First-principles data

1. defect chalcopyrite zinc gallium selenide: HSE06 energy of formation -0.77 eV/atom
2. Na2Zn3(SeO3)4 (space group #15): revPBE+D3 energy of formation -1.15 eV/atom
3. ThCr2Si2-type BaPd2As2: B3LYP energy of formation -0.80 eV/atom
4. baghdadite (Ca3ZrSi2O9): PBEsol energy of formation -3.21 eV/atom
5. delta-dinickel silicide: BLYP (remark: it relaxed far from the starting structure) energy of formation -0.36 eV/atom; vs lab value: formation enthalpy -33.5 kcal/mol (298 K)
6. AlB2-type chromium diboride: PBE0 energy of formation -0.26 eV/atom; vs lab value: formation enthalpy -30 kcal/mol (298 K)
7. Zn4Si2O7(OH)2·H2O (space group Imm2): BEEF-vdW energy of formation -1.72 eV/atom; vs lab value: formation enthalpy -3865 kJ/mol for Zn4Si2H4O10 (298.15 K, melt solution calorimetry)
8. Fe2TiO4 (space group Imma): rev-vdW-DF2 energy of formation -1.98 eV/atom; vs lab value: Fe2TiO4 (Fd-3m): formation enthalpy -1515 kJ/mol (298 K)
9. Dy4GaSbS9 (space group #41): PBE energy of formation -1.55 eV/atom
10. distorted rutile molybdenum dioxide: r²SCAN+D4 energy of formation -2.15 eV/atom; vs lab value: formation enthalpy -588 kJ/mol (298 K)
11. FeSi-type rhenium monosilicide: r²SCAN+D3 energy of formation -0.34 eV/atom; vs lab value: formation enthalpy -10.2 kcal/mol (cubic)
12. inyoite (CaB3O3(OH)5·4H2O): SCAN (remark: it relaxed far from the starting structure) energy of formation -1.66 eV/atom
13. zircon-type ZrSiO4: optB86b-vdW energy of formation -3.31 eV/atom; vs lab value: formation enthalpy -486.4 kcal/mol (tetragonal, 298 K)
14. CsSbS2 (space group #14): r²SCAN+D4 energy of formation -0.87 eV/atom
15. Ba5(BO3)3F (space group Pnma): rev-vdW-DF2 energy of formation -3.06 eV/atom
16. orthorhombic tungsten ditelluride: HSE06, corrected for spin-orbit coupling energy of formation -0.14 eV/atom; vs lab value: formation enthalpy -38 kJ/mol (single crystal, 298.15 K, fluorine combustion calorimetry)